Computed values

At the Stillinger-Weber (force field) level, zinc-blende ZnS (space group F-43m) (uniaxial [001] strain of +1.6%, laterally clamped) (remark: without LO-TO splitting) shows a highest-frequency Γ mode without LO–TO splitting of 467 cm⁻¹. In the lab, unstrained ZnS (F-43m) shows a highest zone-centre phonon of 278 cm⁻¹ (at 16 K, by Raman scattering).